Simulation summary

Q: What does optB88-vdW give for δ-tungsten mononitride (P-6m2)?
A: The volume is 10.3 Å³ per atom.
Experimentally, it has a volume of 10.23 Å³/atom (diffraction).